First-principles data

DFT-r2SCAN run on CsK3F4 (Pm-3m) (remark: doubtful) finished: hole mass (harmonic mean over directions) = 1.384 m_e
PBE+D3 run on InAlN2 (R-3m), C replacing N (C(N)), substituted fraction x = 1/14 finished: theoretical widest gap near the Fermi level = 1.464 eV, theoretical gap between filled and empty levels = 0.000 eV; vs experiment: Al0.5In0.5N (alloy, wurtzite, P63mc): optical gap = 2.56 eV (film, sputtered on sapphire, degenerate n-type 10^20-10^21 cm-3, Burstein-Moss shifted)
DFT-r2SCAN run on rock-salt ScS (Fm-3m), (001) surface, 7.7 Å film finished: theoretical band gap = 0.0 eV; vs experiment: bulk ScS (Fm-3m): band gap = 0 eV (metallic, no gap)
DFT-PBEsol run on PdNi(10-10) slab (R-3m), d_slab = 3.8 Å finished: surface energy = 2.1 J/m²
DFT (LDA) run on B20 RuGe (P213), (001) surface, 7.2 Å film (remark: doubtful: it includes the strain energy of another functional's geometry) finished: surface energy = 2.1 J/m²
DFT-PBE run on CuPt-ordered Ga2AsSb(11-20) slab (R3m), d_slab = 6.2 Å (remark: doubtful: the gap is so narrow that the bands may be crossed or inverted) finished: theoretical smallest direct gap = 0.351 eV; vs experiment: bulk GaAs0.5Sb0.5 (alloy, F-43m): band gap = 0.81 eV
DFT-PBE run on YPb2TaO6 (Amm2), (010) surface, 9.3 Å film finished: mean distance to the nearest neighbour = 2.061 Å, distance between the film's outermost nuclei = 8.581 Å, shortest distance between two atoms = 1.787 Å
vdW-DF-cx run on LMP (LiMnPO4) (I-4) finished: largest spin moment on one atom = 4.559 μB; vs experiment: LiMnPO4 (olivine, Pnma): ordered moment = 5.2 μB (for Mn, neutron diffraction)
PBE0@PBE run on wurtzite AlAs (P63mc) finished: theoretical band gap = 3.0 eV; vs experiment: AlAs (F-43m): band gap = 2.16 eV
HSEsol run on yttrium orthoscandate (YScO3) (Pnma) finished: theoretical band gap = 6.3 eV; vs experiment: YScO3 (amorphous): band gap = 6.0 eV (film)
DFT-PBE run on MnFe2(001) slab (Fmmm), d_slab = 17.8 Å (remark: doubtful: it includes the strain energy of another functional's geometry) finished: surface energy = 2.8 J/m²
PET-OMat-S (machine-learned potential) run on CoPt2Si6 (Immm) finished: bulk modulus = 154 GPa